Simulation summary

| Formula | Symmetry | System | Theory | Remark | Result | lab value |
|---|---|---|---|---|---|---|
| tungsten diphosphide | I4/mmm | - | r²SCAN+D3(BJ) | - | mean atomic volume 13.4 Å3/atom | WP2 (Cmc21): volume = 14.64 Å³/atom (diffraction) |
| ordered Ge<sub>0.25</sub>Si<sub>0.75</sub>O<sub>2</sub> | Cmmm | - | rigid-ion Morse (force field) | - | mean atomic volume 8.6 Å3/atom | - |
| AgMnSi2O6 | C2/c | - | PBE+U | - | calculated lowest unoccupied minus highest occupied band energy on the Brillouin-zone sampling grid (can exceed the band gap, 0 if smaller than 0.1 eV) 0.00 eV | - |
| V<sub>2</sub>NbSr<sub>3</sub>O<sub>9</sub> | P1 | - | PBE+U | - | largest on-site spin moment 1.730 Bohr magnetons | - |
| CdI2-type hafnium(IV) selenide | - | biaxially strained by +0.5% in the (0001) plane | PBE+D3(BJ) | without LO-TO splitting | maximum zone-center phonon frequency (no LO-TO splitting) 218 cm^-1 | - |
| ordered GaP<sub>0.5</sub>As<sub>0.5</sub> | P3m1 | biaxially strained by -1% in the (10-10) plane | r²SCAN+D3(BJ) | - | E<sub>strained</sub> − E<sub>unstrained</sub> 2.648 meV atom⁻¹; average of the two in-plane principal stresses (tension taken as positive) -1.965 GPa | - |
| ZnSn<sub>2</sub>F<sub>6</sub> | Immm | - | PBEsol | doubtful | hole eff. mass (directional harmonic avg.) 3.475 mₑ | - |
| In<sub>6</sub>N<sub>5</sub>P | P3m1 | biaxially strained by +0.8% in the (0001) plane | PET-OMAD-S (machine-learned potential) | - | mean atomic volume 17.1 Å3/atom | - |
| Pt<sub>2</sub>Co<sub>3</sub>Mn<sub>3</sub> | P4mm | biaxially strained by -2% in the (001) plane | r2SCAN | not the ground state | net magnetization 2.26 μB/atom | - |
| MnP-type vanadium(II) sulfide | - | - | PBE | - | mean atomic volume 13.6 Å3/atom | volume = 14.11 Å³/atom (diffraction) |
| MgTiO3 | P4mm | - | PBEsol+U | - | electron effective mass m* 0.54 mₑ | - |
| ordered PtGa<sub>1.75</sub>Al<sub>0.25</sub> | Amm2 | - | rSCAN | doubtful: it includes the strain energy of another functional's geometry | E<sub>f</sub> -0.68 eV/atom | - |
| ordered In<sub>0.5</sub>Ga<sub>1.5</sub>O<sub>3</sub> | Cm | - | PBE | doubtful: it includes the strain energy of another functional's geometry | E<sub>f</sub> -1.73 eV/atom | - |
| Al<sub>2</sub>YTiO<sub>6</sub> | P-3m1 | applied [1-100]–[0001] shear of +4.5% | WC | - | DOS spin polarization near E<sub>F</sub> 100 %; largest on-site spin moment 0.911 Bohr magnetons | - |
| ordered Hf<sub>0.5</sub>Zr<sub>0.5</sub>O<sub>2</sub> | Pmmn | applied [100]–[001] shear of +6.75% | vdW-DF2 | doubtful | hole eff. mass (directional harmonic avg.) 1.583 mₑ | - |
| WMo3S8 | Imm2 | +1.5% biaxial strain in the (010) plane | PBE+D3(BJ) | - | calculated E<sub>g</sub>^dir 1.333 eV | - |
| ordered Ta<sub>0.5</sub>Nb<sub>0.5</sub>Al<sub>3</sub> | C2/m | biaxially strained by +3.6% in the (001) plane | LDA | - | density of states N(E) averaged over approximately E<sub>F</sub> ± 0.4 eV 0.209 states/eV per atom | - |
| PdNi3SiGe3 | Pm | +1.2% uniaxial strain along [100] | LDA | - | cell parameter a 5.394 Å; lattice constant b 3.393 Å; lattice parameter c 5.794 Å; density ρ 8.277 g/cm^3; average nearest-neighbor distance 2.331 Å; distance from nickel to the closest atom in its first coordination shell 2.273 Å | - |
| InAuCl<sub>4</sub> | C2/m | under 1 GPa | PBE+D3(BJ) | doubtful | dilatation ΔV/V -5.488 % | - |
| Pb<sub>4</sub>FeLi | I4/mcm | - | PBE | - | largest on-site spin moment 2.460 Bohr magnetons | - |
| CdCo<sub>3</sub>N | Pm-3m | - | SevenNet-0 (machine-learned potential) | - | E<sub>f</sub> 0.00 eV/atom | - |
| Al5P4As | Imm2 | - | r2SCAN | - | mean atomic volume 21.0 Å3/atom | - |
| AgCo<sub>3</sub> | Imm2 | - | PBEsol | - | density of states N(E) averaged over approximately E<sub>F</sub> ± 0.2 eV 0.890 states/eV per atom; DOS spin polarization near E<sub>F</sub> -63.16 %; largest on-site spin moment 1.695 Bohr magnetons | - |
| Ga<sub>3</sub>PAs<sub>2</sub> | P3m1 | under 6 GPa | GLLB-SC | - | electron effective mass m* 0.19 mₑ | - |